DFT results

| formula | symmetry | case | method | remark | volume [Å³/atom] | experiment |
|---|---|---|---|---|---|---|
| ZnHg2Te3 | C2, No. 5 | - | RPBE+D3 | - | 30 | - |
| Nb3Hf2 | Fmmm, No. 69 | (100) biaxial strain, ε = +0.75% | GGA-PBE | - | 20 | - |
| Pb | Fm-3m | - | MEAM (force field) | - | 30 | volume = 30.33 Å³/atom (diffraction) |
| 4H-ZnS | - | - | Stillinger-Weber (force field) | - | 20 | volume = 19.81 Å³/atom (4-layer polytype, diffraction) |
| AgLiCl2 | R-3m, No. 166 | - | r2SCAN+rVV10 | - | 19 | - |
| wurtzite HgTe | P63mc, No. 186 | (11-20) biaxial strain, ε = +0.75% | Stillinger-Weber (force field) | - | 34 | unstrained HgTe (F-43m): volume = 33.85 Å³/atom (diffraction) |
| NbZrN2 | P4/mmm, No. 123 | (001) biaxial strain, ε = +1.2% | MACE-MPA-0 (machine-learned potential) | - | 12 | - |
| MoTaSe2Te2 | P3m1, No. 156 | - | PBE+D3(BJ) | - | 23 | - |
| BiTaSe4 | Cm | +2% biaxial strain in the (100) plane | optB88-vdW | - | 28 | - |
| CaMn2SbBi | P3m1, No. 156 | uniaxially strained by +0.8% along [11-20] | LDA | - | 23 | - |
| ordered In0.5Ga0.25Al0.25As | Pmm2, No. 25 | (100) biaxial strain, ε = +1.5% | GGA-PBE | - | 27 | - |
| Pd | - | - | EAM (force field) | - | 15 | volume = 14.71 Å³/atom (diffraction) |
| CsBrF6 | R-3, No. 148 | uniaxially strained by -1.5% along [0001] | PET-OMat-S (machine-learned potential) | - | 19 | unstrained CsBrF6 (R-3): volume = 17.48 Å³/atom (diffraction) |
| Ni9LaMg2 | R-3m, No. 166 | (0001) biaxial strain, ε = -0.5% | GGA-PBEsol | - | 13 | - |
| CaZrO3 | Cm | -1.6% biaxial strain in the (010) plane | MACE-MPA-0 (machine-learned potential) | - | 13 | unstrained CaZrO3 (Pm-3m): volume = 12.99 Å³/atom (diffraction) |
| PbZnSSe | P3m1, No. 156 | at 1.5 GPa | GGA-PBEsol | - | 27 | - |
| MnCdSe2 | R-3m, No. 166 | (0001) biaxial strain, ε = -2.4% | GGA-PBEsol | - | 20 | - |
| Nb2SrKO6 | P4/mmm, No. 123 | - | r²SCAN | - | 13 | - |
| CuCoSi4 | R-3m, No. 166 | (0001) biaxial strain, ε = +4.5% | GGA-PBEsol | - | 14 | - |
| TaSbSe5 | I4mm, No. 107 | - | GGA-PBEsol | - | 45 | - |
| Pd3PtGeSi3 | Pm, No. 6 | - | MACE-MPA-0 (machine-learned potential) | - | 15 | - |
| HgY | Pm-3m, No. 221 | (001) biaxial strain, ε = +1% | PET-OMat-S (machine-learned potential) | - | 26 | unstrained HgY (Pm-3m): volume = 24.96 Å³/atom (diffraction) |
| tetragonal AgI | P4/nmm | - | GFN1-xTB (tight binding) | doubtful: it relaxed to a cell whose proportions differ from the given one's by over 8% | 31 | AgI (P6mm): volume = 34.45 Å³/atom (diffraction) |
| 2H-Si0.5Ge0.5 | - | - | RPBE | - | 23 | - |